First-principles data

With DFT-LDA, we obtain for PdV3Ti2 (R-3m) a volume of 14.2 Å³ per atom. Calculations on CoAuBi3 (P21/m) with HSE06 hybrid DFT yield a volume of 24.5 Å³ per atom. Calculations on YZnMgSi2 (Pmmm) with optB88-vdW yield a volume of 18.8 Å³ per atom. With GGA-PBEsol, we obtain for Zn2CsBO3Cl2 (R32) a volume of 22.7 Å³ per atom. With GGA-PBEsol, we obtain for Cu4Si (I4/m) (ε_[001] = +0.75%, uniaxial) a volume of 11.5 Å³ per atom. With HSE06 hybrid DFT, we obtain for PtTe (P63/mmc) a volume of 21.6 Å³ per atom. When it is measured, the volume is 19.93 Å³/atom (diffraction). With rMS-RPBEl, we obtain for Ti2Pt2Au2InAl (P-4m2) a volume of 16.5 Å³ per atom. Calculations on KBe2BO3F2 (R32) with HSE06 hybrid DFT yield a volume of 12.1 Å³ per atom. When KBe2BO3F2 (R32) is measured, the volume is 11.78 Å³/atom (diffraction). With MACE-MPA-0+D3(BJ) (machine-learned potential), we obtain for SrO2 (Immm) (ε_[100] = +1%, uniaxial) a volume of 15.4 Å³ per atom. In experiments on unstrained SrO2 (I4/mmm), the volume is 13.76 Å³/atom (diffraction). With PET-OMAD-S (machine-learned potential), we obtain for InCuZr (P6_3/mmc) a volume of 17.9 Å³ per atom. Calculations on Al3Ga2InSb6 (P3m1) (+1% biaxial strain parallel to (11-20)) with DFT-LDA yield a volume of 29.4 Å³ per atom. With MACE-MPA-0 (machine-learned potential), we obtain for Zn2AgSc (F-43m) a volume of 17.1 Å³ per atom. With PET-OMat-S (machine-learned potential), we obtain for W5Ti4 (P-3m1) a volume of 16.2 Å³ per atom. Calculations on 1T-MnSe2 (P-3m1) with rVV10 yield a volume of 21.1 Å³ per atom. As measured, MnSe2 (Pa-3) has a volume of 22.02 Å³/atom (diffraction). Calculations on GaCo2Sc3 (P4/mmm) with r2SCAN meta-GGA yield a volume of 16.8 Å³ per atom. Calculations on Cd3Ag (Cmmm) with MACE-MPA-0 (machine-learned potential) yield a volume of 20.6 Å³ per atom. Calculations on SnTiScN (P-3m1) with r2SCAN-L yield a volume of 15.7 Å³ per atom. With GGA-PBEsol, we obtain for ordered Zn0.5Cd0.5SnP1.5As0.5 (P1) a volume of 24.3 Å³ per atom. Calculations on Au with r2SCAN meta-GGA yield a volume of 17.5 Å³ per atom. As measured, it has a volume of 16.96 Å³/atom (diffraction). Calculations on ZnAgZr2 (P4/mmm) with HSE06 hybrid DFT yield a volume of 19.3 Å³ per atom. Calculations on HgSb2 (I4_122) with HSE12s yield a volume of 32.3 Å³ per atom. Calculations on RhNaK2I4Br2 (C2/m) with r2SCAN+D3(BJ) yield a volume of 35.3 Å³ per atom. With PET-OMAD-S (machine-learned potential), we obtain for InGaYLa (F-43m) a volume of 25.7 Å³ per atom. Calculations on L11 PtCu (R-3m) (at 9 GPa) with r2SCAN meta-GGA yield a volume of 13.1 Å³ per atom. With GGA-PBEsol, we obtain for Zn3STe2 (Imm2) a volume of 24.7 Å³ per atom. Calculations on AlAgSe2 (P3m1) with HSE03 yield a volume of 21.4 Å³ per atom. Experiment gives AlAgSe2 (I-42d) a volume of 23.83 Å³/atom (diffraction). Calculations on ScPdPtSn (F-43m) with GGA-PBEsol yield a volume of 17.2 Å³ per atom. With GGA-PBEsol, we obtain for ordered In0.75Al0.25Sb0.5As0.5 (R3m) (+2.4% biaxial strain parallel to (0001)) a volume of 30.9 Å³ per atom. With r2SCAN+SOC, we obtain for K2AcLaSe4 (P2/m) a volume of 33.5 Å³ per atom. Calculations on CdSr2Sb2 (Cmc2_1) with MS0 yield a volume of 34.1 Å³ per atom. With GGA-PBEsol, we obtain for SnNiScLi (F-43m) a volume of 15.2 Å³ per atom. Calculations on Cs2AgF5 (P4/mmm) with DFT-LDA yield a volume of 19.9 Å³ per atom.